Calculated properties

IrPtAl2 (P4/mmm), +3% biaxial strain in the (001) plane
functional: PBE
lattice parameter a: 2.985 Å
c: 6.489 Å
calculated density: 12.68 g/cc
mean nearest-neighbor separation: 2.648 Å
smallest first-neighbour distance of aluminum: 2.634 Å
maximum first-shell Al–neighbour separation r_max: 2.985 Å

ScInAlN3 (C2/m), -1.2% biaxial strain in the (100) plane
functional: LDA
atomic volume: 10.5 Å³ per atom

orthorhombic NiPt₂Co (Cmmm), (010) in-plane biaxial strain of +1%
functional: EAM (force field)
atomic volume: 12.8 Å³ per atom

cubic TiPb₂SiO₆ (Fm3̄m)
functional: MACE-MPA-0 (machine-learned potential)
wavenumber of the lowest-lying optical phonon at the Brillouin zone centre (negative if imaginary): 50.75 1/cm

tetragonal InYN₂ (P4/mmm), (001) in-plane biaxial strain of +1%
functional: r2SCAN
atomic volume: 14.0 Å³ per atom

rhombohedral Ta₂LiKSe₆ (R3)
functional: MACE-MPA-0 (machine-learned potential)
atomic volume: 25.4 Å³ per atom

LiHV2O6 (R3)
functional: PET-OMAD-S (machine-learned potential)
wavenumber of the lowest-lying optical phonon at the Brillouin zone centre (negative if imaginary): -1435 1/cm

AlBP₂, sheet
functional: HSE06@PBE
theoretical band gap: 2.34 eV

Heusler MnCo2Si (Fm-3m)
functional: PBE
atomic volume: 11.2 Å³ per atom
expt.: volume = 11.09 Å³/atom (diffraction)

SnSi4Ge5 (Cm), +4.5% uniaxial strain along [001]
functional: PBE
lattice parameter a: 13.47 Å
unit-cell edge length b: 4.013 Å
c: 10.34 Å
calculated density: 4.102 g/cc
mean nearest-neighbor separation: 2.460 Å
smallest first-neighbour distance of silicon: 2.423 Å

rhombohedral Mn₃SrCs₄F₁₂ (R3̄m)
functional: r2SCAN
largest local magnetic moment (spin contribution): 4.610 μ_B

Mg6ZnS7 (R-3m)
functional: PBEsol
average electron effective mass: 0.41 m_0

pyrite-type ruthenium(IV) oxide
functional: vdW-DF-C09
DOS within ~0.4 eV of EF: 0.497 states/eV per atom
arithmetic mean of the Voigt and Reuss shear moduli: 162.4 GPa
VRH-averaged elastic modulus E: 416.2 GPa
single-crystal elastic constant C11: 507.4 GPa
single-crystal elastic constant C12: 223.2 GPa
single-crystal elastic constant C44: 177.5 GPa
expt.: C44 = 144 GPa (Brillouin scattering)

W2S3Se (Cm)
functional: HSE06@PBE
theoretical minimum direct band gap: 2.024 eV

t-zirconium dioxide
functional: GLLB-SC
theoretical band gap: 7.21 eV
expt.: band gap = 5.8 eV (tetragonal)

Ga2PAs (P3m1), +1.6% uniaxial strain along [0001]
functional: PET-OMat-S+D3(BJ) (machine-learned potential)
strain energy: 2.610 meV/atom
σ_uniaxial (tensile > 0): 2.393 GPa

tetragonal manganese disilicide (I4/mcm)
functional: SevenNet-l3i5 (machine-learned potential)
arithmetic mean of the Voigt and Reuss shear moduli: 66.82 GPa
VRH-averaged elastic modulus E: 175.9 GPa
single-crystal elastic constant C11: 243.6 GPa
single-crystal elastic constant C12: 133.6 GPa
single-crystal elastic constant C13: 110.2 GPa
single-crystal elastic constant C33: 244.4 GPa

ZnTe (F-43m), -1% biaxial strain in the (110) plane
functional: r2SCAN+D3(BJ)
atomic volume: 27.4 Å³ per atom
expt.: unstrained ZnTe (F-43m): volume = 28.22 Å³/atom (diffraction)

Ruddlesden-Popper ZrSr₂O₄
functional: r2SCAN
atomic volume: 15.5 Å³ per atom

trigonal MoVSSe₃ (P3m1)
functional: LDA
net magnetization: 0.08 μ_B/atom

rhombohedral In₄P₃As (R3̄m)
functional: RPBE
DOS within ~0.2 eV of EF: 0.542 states/eV per atom

AuBi2Sb2 (Aea2)
functional: MACE-MPA-0 (machine-learned potential)
remark: without LO-TO splitting
top zone-centre optical mode: 107 1/cm

trigonal GST-225, -2.4% equibiaxial strain in (0001), other strain components zero
functional: HSE06@PBE
theoretical band gap: 0.36 eV
expt.: unstrained Ge2Sb2Te5 (hexagonal, P-3m1): optical gap = 0.5 eV

orthorhombic tantala (Cmmm), (001) in-plane biaxial strain of +0.75%
functional: PET-MAD-S 1.6 (machine-learned potential)
strain energy: 2.513 meV/atom
average in-plane stress (tensile positive): 3.893 GPa

C54 titanium disilicide, (001) in-plane biaxial strain of +1.5%
functional: WC
atomic volume: 14.3 Å³ per atom
expt.: unstrained TiSi2 (Fddd): volume = 14.14 Å³/atom (diffraction)

cubic tricesium hexafluoroaluminate
functional: r2SCAN
atomic volume: 19.9 Å³ per atom
expt.: volume = 20.26 Å³/atom (diffraction)

cubic BaTiO3 (Pm-3m), +2% uniaxial strain along [111], other dimensions held
functional: PBE
mean nearest-neighbor separation: 2.194 Å
smallest first-neighbour distance of oxygen: 2.030 Å
maximum first-shell O–neighbour separation r_max: 2.030 Å

monoclinic titanium(IV) chloride (P2/c), (001) in-plane biaxial strain of -1.6%
functional: rev-vdW-DF2
atomic volume: 24.2 Å³ per atom
expt.: unstrained TiCl4 (P21/c): volume = 29.62 Å³/atom (150 K, diffraction)

tungsten sulfoselenide, sheet, uniaxially strained by +1.5% along a shortest lattice vector
functional: PBE
remark: doubtful
electron affinity χ: 3.67 eV

Sr6GaP5 (P63/mcm)
functional: optB88-vdW
average electron effective mass: 0.41 m_0

SnSi3C4 (P-43m), -1.2% uniaxial strain along [111]
functional: PBEsol
atomic volume: 11.5 Å³ per atom

KLiPbN2 (P-4m2)
functional: HSE06
theoretical minimum direct band gap: 0.949 eV